| Formula | Symmetry | Case | Method | Result | experiment |
|---|---|---|---|---|---|
| PSF3 (thiophosphoryl trifluoride) | P-3m1 | - | r2SCAN+rVV10 | computed electronic band gap 5.2 eV | - |
| BaMgSn | P4/nmm | - | r2SCAN with spin-orbit coupling | signed inversion gap at the r2SCAN level (positive if normal, negative if inverted) -0.12 eV | - |
| YCuSeS | P3m1 | - | DFT (r2SCAN) | density 5.01 g/cm^3; formation energy with respect to competing phases 3 meV/atom; E_coh per atom 4.89 eV per atom | - |
| MgThO3 | Pnma | - | DFT (r2SCAN) | density 8.22 g/cm^3; formation energy with respect to competing phases 127 meV/atom; E_coh per atom 6.81 eV per atom | - |
| BiSI (bismuth sulfide iodide) | Pmmn | - | DFT (r2SCAN) | atomic volume 38 Å3/atom | BiSI (Pnma): volume 29.62 Å³/atom (diffraction) |
| Sr4Pt4SiP3 | R3 | - | DFT (PBEsol) | bulk resistivity at room temperature 194 μΩ cm | - |
| α-silver aluminum oxide | - | - | DFT (r2SCAN) | density 6.29 g/cm^3; formation energy with respect to competing phases -59 meV/atom; E_coh per atom 5.22 eV per atom | - |
| Hg2P2Se6 | P-1 | - | rev-vdW-DF2 | ΔHf -0.1 eV per atom | - |
| KNaB2O4 | C2 | - | hybrid DFT (HSE06) | computed minimum direct band gap 5.90 eV; density 2.36 g/cm^3 | - |
| WOCl3 (tungsten(V) oxytrichloride) | Imm2 | - | DFT (r2SCAN) | electronic dielectric constant 4.87 | - |
| Hg2SbF7 | Cmcm | - | r2SCAN+D4 | density 6.12 g/cm^3; formation energy with respect to competing phases -14 meV/atom | - |
| Ca(OH)I | P3m1 | - | r2SCAN+rVV10 | magnetic moment per atom 0.0 Bohr magnetons per atom | - |
| Zn2Mo3O8 | R3m | temperature: 300 | Boltzmann equation in PET-MAD, on a structure that the potential relaxed and DFT didn't | proportion of lattice thermal conductivity due to interband phonon tunnelling at 300 K (Boltzmann transport, machine-learned interatomic potential) 2 %; relative contribution of four-phonon processes to the scattering of heat-carrying modes at 300 K, from the Boltzmann transport equation with a machine-learned potential 6 %; cutoff MFP giving half of the total lattice thermal conductivity at 300 K by the BTE with a machine-learned force field 81.8 nm | - |
| LaCd2SbO6 | R3 | - | hybrid DFT (HSE06) | atomic volume 14 Å3/atom | - |
| BaPdBi | P-6m2 | - | DFT (PBEsol) | bulk resistivity at room temperature 59 μΩ cm | - |
| NaPrF4 | P3 | - | r2SCAN+rVV10 | ΔHf -4.0 eV per atom | NaPrF4 (alloy, P-6): formation enthalpy -2290 kJ/mol (298 K, oxide melt solution calorimetry) |